{"compound": "chalcopyrite silver gallium selenide", "space_group": "I4̄2d", "system": "external pressure of 3 GPa", "method": "LAK", "volume [A^3/atom]": 25.1, "measured": "AgGaSe2 (I-42d) at ambient pressure: volume = 24.42 Å³/atom (diffraction)"}
{"compound": "Mg₅SSe₄", "space_group": "R3m", "method": "optB88-vdW", "volume [A^3/atom]": 25.7}
{"compound": "tetragonal scheelite bismuth vanadate", "system": "under uniaxial strain of +2% in the [001] direction", "method": "r²SCAN+D3(BJ)", "volume [A^3/atom]": 12.7, "measured": "unstrained BiVO4 (Pbcn): volume = 13.44 Å³/atom (diffraction)"}
{"compound": "Sn₂Ag₃Pd₃", "space_group": "P6̄m2", "method": "r²SCAN+rVV10", "volume [A^3/atom]": 16.9}
{"compound": "BaPtS", "space_group": "P63/mmc", "method": "r2SCAN", "volume [A^3/atom]": 23.7}
{"compound": "CrB-type YSi", "space_group": "Cmcm", "system": "+1.6% uniaxial strain along [100]", "method": "r²SCAN+D3(BJ)-ATM", "volume [A^3/atom]": 21.7}
{"compound": "LaCaTeSe", "space_group": "R3m", "method": "rev-vdW-DF2", "volume [A^3/atom]": 30.0}
{"compound": "Zn₂MgCaBa₂Se₆", "space_group": "C2/m", "method": "PET-OMat-S (machine-learned potential)", "volume [A^3/atom]": 27.3}